First-principles data

NaCuSe (P63/mmc) was studied in PBEsol, where its formation energy from the elements equals -0.60 eV/atom. Within MS1, MgBeSi2P4 (I-4) is found to have a theoretical Eg (direct) of 1.817 eV. Within MACE-MPA-0 (machine-learned potential), KRhTe2 (P-3m1) is found to have a formation energy from the elements of -0.63 eV/atom. MgCo5 (P-62m) (fixed MgRh5 cell) was studied in PET-OMat-S (machine-learned potential) (remark: doubtful: a control may not isolate what it is meant to, or may not be quite as described; without LO-TO splitting), where its ω_max(Γ) equals 299 cm-1. Within HSE06, V6RhNi (Pm-3) is found to have a lowest Γ-point phonon frequency excluding acoustic modes (imaginary reported as negative) of 151.5 cm-1. PtSeSO8 (Cm) (+0.8% (010) biaxial strain) was studied in r2SCAN+D3(BJ), where its longest O bond length in the first coordination shell equals 1.717 Å. RbLiHgF6 (P312) was studied in PET-MAD-S 1.6 (machine-learned potential), where its K0 equals 27 GPa. Within MS2, rock-salt sodium hydride (remark: doubtful: it includes the strain energy of another functional's geometry) is found to have a formation energy from the elements of -0.30 eV/atom. When NaH (Fm-3m) is measured, the formation enthalpy is -56.275 kJ/mol (298.15 K). Within MACE-MPA-0 (machine-learned potential), ordered Mo0.5W0.5Pt4 (P4/m) is found to have a transverse acoustic velocity vT in polycrystalline form of 2.324 km s⁻¹ and a Debye temperature from elastic wave velocities of 311.4 K. TiNbMoZn (P4mm) was studied in PET-OMat-S (machine-learned potential), where its average volume per atom equals 16.3 Å³/atom. Sn3S2Se (Cmcm) was studied in PET-OMAD-S (machine-learned potential), where its average volume per atom equals 24.5 Å³/atom. Within HSE06, HfZrTiN3 (C2) is found to have an average volume per atom of 11.0 Å³/atom. Within MACE-MPA-0 (machine-learned potential), MoNi2Al (P4/mmm) is found to have an average volume per atom of 12.5 Å³/atom. In4GaP2Sb3 (R3m) was studied in PBE0-1/3, where its theoretical Eg (direct) equals 1.048 eV. Ba2PtO4 (Pbam) was studied in r2SCAN (remark: doubtful), where its CBM effective mass equals 7.29 m0. Within HISS, Rb2ZrClI3Br2 (Cm) (+1% uniaxial strain along [001]) is found to have a theoretical band gap Eg of 3.34 eV. La3YSc4Sb4 (I4mm) (shear strain of +5.4% between the [001] and [100] directions) was studied in HISS, where its near-Fermi-level density of states (DOS, window half-width ≈ 0.4 eV) equals 0.620 states/eV per atom, its strain energy per atom equals 9.944 meV atom⁻¹ and its shear component of the stress tensor equals 2.133 GPa. Within WC, La4Hg3Ga (R-3m) is found to have a near-Fermi-level density of states (DOS, window half-width ≈ 0.2 eV) of 1.406 states/eV per atom. BaCdGe (P63/mmc) (fixed BaAuGe cell) was studied in HSE06, where its theoretical band gap Eg equals 0.00 eV. Within r2SCAN, NiSnF6 (R-3) is found to have a mass per unit volume of 4.701 g/cm3, a mean nearest-neighbor separation of 1.978 Å, a cell length a of 5.076 Å, a unit-cell parameter c of 13.84 Å and an average distance from the Sn site to its 6 nearest neighbors of 1.976 Å. In the lab, it shows a = 5.152, c = 13.763 Å. Within rMS-RPBEl, HfAgSn2 (P4/mmm) is found to have a near-Fermi-level density of states (DOS, window half-width ≈ 0.2 eV) of 0.432 states/eV per atom and a Fermi-surface average of vF of 5.868 10⁵ m/s. Zr4TiNb3Ge4 (I-42m) was studied in MACE-MPA-0 (machine-learned potential), where its K0 equals 149 GPa. Within r2SCAN, CaNiGeSi2 (I4mm) is found to have a mass per unit volume of 4.557 g/cm3, a mean nearest-neighbor separation of 2.438 Å, a cell length a of 4.106 Å, a unit-cell parameter c of 9.838 Å and an average distance from the Ni site to its 5 nearest neighbors of 2.288 Å. K4Au4Se3S (Pm) was studied in PBEsol, where its K0 equals 10 GPa.